First-principles data

1. CoMo2Ru5 in No. 38: PBE near-Fermi-level density of states (DOS, window half-width ≈ 0.2 eV) 0.893 states/eV per atom
2. gamma-silicon nitride: AM05 volume 8.3 A^3/atom; vs experimental value: Si3N4 (P63/m): volume 10.40 Å³/atom (295 K, diffraction)
3. PbSSeSn in No. 38, -0.8% uniaxial strain parallel to [100]: rev-vdW-DF2 volume 26.5 A^3/atom
4. C8PbSi7 in No. 156: LDA second-order elastic constant C44 127.5 GPa, Hill-averaged Poisson ratio 0.194, longitudinal wave speed cL in a polycrystal 9.419 km s⁻¹, S-wave velocity of the polycrystalline material 5.803 km s⁻¹, ΘD (elastic) 855.9 K
5. Au2ClP in No. 160: PBEsol a-axis length 3.637 Å, lattice parameter c 22.86 Å, volumetric mass density 8.757 g/cm³, nearest-neighbor distance averaged over all atoms 2.342 Å
6. ordered Hf0.5Zr0.5S2 in No. 164, uniaxial ε_[1-100] = -4.5%, ε⊥ = 0: PBE+D3(BJ) nearest-neighbor distance averaged over all atoms 2.510 Å, shortest Zr nearest-neighbour distance 2.518 Å, maximum first-shell Zr–neighbour separation r_max 2.545 Å
7. SnCdSeTe, sheet: PBE (remark: doubtful) valence band maximum below the vacuum level 4.52 eV
8. NaAuH2O2 in Pm, on the lattice of NaAgH2O2: PBE+D4 computed energy gap 0.00 eV
9. Cr3NPt in No. 221, +3.6% (111) biaxial strain, out-of-plane dimension fixed: PBE nearest-neighbor distance averaged over all atoms 2.122 Å, shortest N nearest-neighbour distance 1.965 Å, maximum first-shell N–neighbour separation r_max 1.965 Å
10. MoS8SnW2 in No. 187: PBE+D3(BJ) volumetric mass density 6.303 g/cm³, nearest-neighbor distance averaged over all atoms 2.449 Å, a-axis length 3.257 Å, lattice parameter c 24.06 Å, average Sn-site bond length (6 nearest neighbors) 2.513 Å
11. zinc-blende GaSb in F-43m: PBEsol bulk elastic modulus 52 GPa; vs experimental value: bulk modulus 56 GPa (polycrystal, 298 K)
12. ordered Zr0.25Ti0.75O2 in No. 65, biaxially strained by -0.8% in the (010) plane: vdW-DF (remark: doubtful) electron effective mass m* 1.03 m_0
13. Co3Ni2Si10 in No. 71, biaxially strained by -1.5% in the (001) plane: PBEsol maximum first-shell Co–neighbour separation r_max 2.301 Å, relative change in the (001) interplanar spacing 1.134 %
14. Cu2Ru3 in No. 164: LDA (remark: doubtful: it includes the strain energy of another functional's geometry) formation energy from the elements 0.95 eV atom⁻¹
15. CoF6FeNa2 in No. 12: PBE volumetric mass density 3.768 g/cm³, nearest-neighbor distance averaged over all atoms 2.118 Å, a-axis length 10.35 Å, b 3.101 Å, lattice parameter c 7.544 Å, conventional-cell β 90.43 deg
16. GeNiPt3Si3 in No. 6, under 16 GPa: PBE a-axis length 5.447 Å, b 3.477 Å, lattice parameter c 5.846 Å, volumetric mass density 12.01 g/cm³, nearest-neighbor distance averaged over all atoms 2.354 Å, shortest Ge nearest-neighbour distance 2.383 Å
17. PPbSeY in No. 123: r²SCAN computed energy gap 0.00 eV
18. rock-salt lanthanum monotelluride in No. 225: PBE volume 34.4 A^3/atom; vs experimental value: volume 32.91 Å³/atom (diffraction)
19. SnPbSi2P2As2 in Cm: PET-MAD-S 1.6 (machine-learned potential) (remark: doubtful: it relaxed to a cell whose proportions differ from the given one's by over 8%) bulk elastic modulus 61 GPa
20. SbScSe2Te in No. 160: LDA (remark: without LO-TO splitting) top zone-centre optical mode 258 1/cm
21. Al3FePt4 in No. 156: MACE-MPA-0 (machine-learned potential) wavenumber of the lowest-lying optical phonon at the Brillouin zone centre (negative if imaginary) 36.10 1/cm
22. SbNbO4 in Cmmm: PBE computed energy gap 0.35 eV; vs experimental value: SbNbO4 (Pna21): band gap 3.12 eV (powder)
23. NbO6Pb2Zr in No. 123: PBE near-Fermi-level density of states (DOS, window half-width ≈ 0.2 eV) 0.375 states/eV per atom
24. CoNi4Si10 in No. 139, -3% uniaxial strain parallel to [100]: LDA near-Fermi-level density of states (DOS, window half-width ≈ 0.4 eV) 0.238 states/eV per atom
25. VMo3N4 in P-3m1, +2% biaxial strain in the (0001) plane: r²SCAN a-axis length 2.892 Å, lattice parameter c 11.03 Å, volumetric mass density 8.209 g/cm³, nearest-neighbor distance averaged over all atoms 2.150 Å, shortest V nearest-neighbour distance 2.120 Å, maximum first-shell V–neighbour separation r_max 2.120 Å
26. O6PbSrTi2 in No. 225, in the unit cell of BaSrTi2O6: MACE-MPA-0 (machine-learned potential) longitudinal wave speed cL in a polycrystal 6.605 km s⁻¹, S-wave velocity of the polycrystalline material 3.753 km s⁻¹, ΘD (elastic) 532.4 K
27. Cr2ZrCN2 in I4mm, -3.6% biaxial strain in the (001) plane, other dimensions held: WC magnetic moment 0.69 μB/atom
28. MgCu2O4 in I41/a, at 3 GPa: PBE orientationally averaged effective hole mass (harmonic average) 2.902 m_0
29. O2Se2TaV in No. 65: LDA (remark: doubtful: it includes the strain energy of another functional's geometry) formation energy from the elements -1.65 eV atom⁻¹
30. BTO in No. 38: HSE06 computed energy gap 3.58 eV; vs experimental value: BaTiO3 (perovskite, P4mm): band gap 3.3 eV (approximate)
31. GeO3Sn in No. 221, in the unit cell of GeTiO3: PBEsol (remark: without LO-TO splitting) top zone-centre optical mode 962 1/cm
32. Se2TaTe2W in No. 187: r²SCAN (remark: doubtful: it includes the strain energy of another functional's geometry) formation energy from the elements -0.37 eV atom⁻¹